Q: What does MS2 give for L12 Fe₃Ga?
A: The calculated band-gap energy is 0.0 eV.

Q: What does PET-OMat-S (machine-learned potential) give for SSe₅Sn₅Zn (space group Pm)?
A: The formation energy per atom is -0.4 eV per atom.

Task: estimate the PET-OMat-S (machine-learned potential) result for As₄CZr₄ (space group I4/mmm) (biaxially strained by -3.6% in the (001) plane).
Answer: energy relative to the unstrained structure 30.82 meV atom⁻¹ and mean in-plane stress (negative in compression) -5.489 GPa

Task: estimate the PBEsol result for MoO₆W (space group P4mm).
Answer: formation energy per atom -2.1 eV per atom

Task: estimate the LDA result for a two-dimensional crystal of CGePbTe (strained -2% along both in-plane axes).
Answer: calculated band-gap energy 0.0 eV

Task: estimate the PBEsol result for Al₂InN₄Sc (space group P3m1).
Answer: lowest zone-centre optic mode frequency (negative when imaginary) 74.71 1/cm, direction-averaged optical dielectric constant 5.966 and long-wavelength index of refraction (isotropic average) 2.442

Task: estimate the PBEsol result for CaPbTi2O6 (space group P4mm) (+1.2% uniaxial strain along [110]).
Answer: mean lateral strain ε_lat -0.550 %

Q: What does MACE-MPA-0 (machine-learned potential) give for AuBiO₆Zr₂ (space group P4/mmm)?
A: The lowest zone-centre optic mode frequency (negative when imaginary) is -161.1 1/cm.

Task: estimate the PBE result for cubic O₃PbTi (space group Pm3̄m) (relaxed from Pm-3m) (remark: without LO-TO splitting).
Answer: maximum zone-center phonon frequency (no LO-TO splitting) 462 1/cm
Measurements on O3PbTi (tetragonal perovskite, P4mm) find a highest zone-centre phonon of 626.8 cm⁻¹ (ceramic, 300 K, unpolarised Raman).

Task: estimate the PBEsol result for O₃SnZr (space group Pm3̄m).
Answer: mean atomic volume 14 A^3/atom

Task: estimate the PBEsol result for C₅GeSi₄ (space group R3m).
Answer: density 3.820 g cm⁻³, average nearest-neighbor distance ⟨dNN⟩ 1.895 Å, a-axis lattice constant 3.108 Å, lattice parameter c 38.19 Å and average Ge-site bond length (4 nearest neighbors) 1.942 Å

Task: estimate the PBEsol result for AlGaNiRu (space group P4mm).
Answer: DOS near EF (about ±0.2 eV) 0.349 states/eV per atom and average vF 5.286 10⁵ m/s

Task: estimate the PBEsol result for Ir2PtNiSi4 (space group Pm).
Answer: mean atomic volume 14 A^3/atom

Task: estimate the r²SCAN+D3(BJ)-ATM result for NbO₈Ti₂W (space group Cm).
Answer: mean atomic volume 12 A^3/atom

Q: What does PET-MAD-S 1.6 (machine-learned potential) give for HfZrO4 (space group P-4m2) (+1.2% uniaxial strain along [001])?
A: The mean atomic volume is 11 A^3/atom.

Q: What does rSCAN give for GeO₈Si₂Ti (space group P3m1) (at 20 GPa)?
A: The mean atomic volume is 17 A^3/atom.

Q: What does PET-OMat-S+D3(BJ) (machine-learned potential) give for MoS₃Se₃W₂ (space group Cm) (biaxially strained by -1.6% in the (001) plane)?
A: The energy relative to the unstrained structure is 4.436 meV atom⁻¹ and the mean in-plane stress (negative in compression) is -2.452 GPa.

Q: What does LDA give for Ga₄SSe₂Te (space group P3m1)?
A: The elastic constant C13 is 11.69 GPa, the elastic constant C33 is 35.74 GPa, the elastic constant C44 is 8.88 GPa and the Hill-averaged Poisson ratio is 0.254.

Q: What does PET-OMat-S (machine-learned potential) give for t-O₂Zr (under uniaxial strain of +1% in the [110] direction)?
A: The lowest zone-centre optic mode frequency (negative when imaginary) is 82.19 1/cm.

Q: What does HSE06 give for AlFe₃O₆ (space group R3)?
A: The net spin moment is 0.5 μ_B/atom.

Task: estimate the LDA result for Ni3Sn2Sb2 (space group Cm) (-1% biaxial strain in the (001) plane).
Answer: calculated band-gap energy 0.0 eV

Task: estimate the PBEsol result for AsO₄Sc (space group I4₁/a) (remark: doubtful).
Answer: hole effective mass mh* harmonically averaged over directions 1.548 m0

Task: estimate the LDA result for GeSi3O8 (space group C2/m) (remark: doubtful: it includes the strain energy of another functional's geometry).
Answer: formation energy per atom -2.9 eV per atom

Task: estimate the PBEsol result for AlO₄ScZn (space group R3m) ((0001) biaxial strain, ε∥ = -3%, ε⊥ = 0).
Answer: lowest zone-centre optic mode frequency (negative when imaginary) 100.8 1/cm

Q: What does optB88-vdW give for L12-ordered AgAu₃?
A: The bulk modulus is 132 GPa.

Task: estimate the PET-MAD-S 1.6 (machine-learned potential) result for L12 Ir₃Pa (remark: without LO-TO splitting).
Answer: maximum zone-center phonon frequency (no LO-TO splitting) 161 1/cm

Task: estimate the PBE result for ScNbSiGe (space group Pmc21).
Answer: DOS near EF (about ±0.2 eV) 0.255 states/eV per atom

Task: estimate the r²SCAN+rVV10 result for Cl₂GeSb₂Si (space group Pmm2) (using the GeSiBi₂Cl₂ cell parameters).
Answer: DOS near EF (about ±0.2 eV) 0.341 states/eV per atom

Task: estimate the rigid-ion Morse (force field) result for a sheet of NiO (+1.2% uniaxial strain in its plane, at right angles to a shortest lattice vector).
Answer: energy relative to the unstrained structure 1.824 meV atom⁻¹ and in-plane uniaxial stress (+ tensile, − compressive) 1.187 N/m

Q: What does PBE0@PBE give for InGaAl4N6 (space group P3m1) (at 10 GPa)?
A: The calculated minimum direct band gap is 3.424 eV.

Q: What does PBE give for a two-dimensional crystal of BiGeSbTe₄ (uniaxial Δa/a0 = +3% at fixed transverse dimensions, with a the shortest lattice vector)?
A: The ionization energy is 5.1 eV.

Q: What does SevenNet-0 (machine-learned potential) give for Al₂CuNi (space group P3m1)?
A: The mean atomic volume is 14 A^3/atom.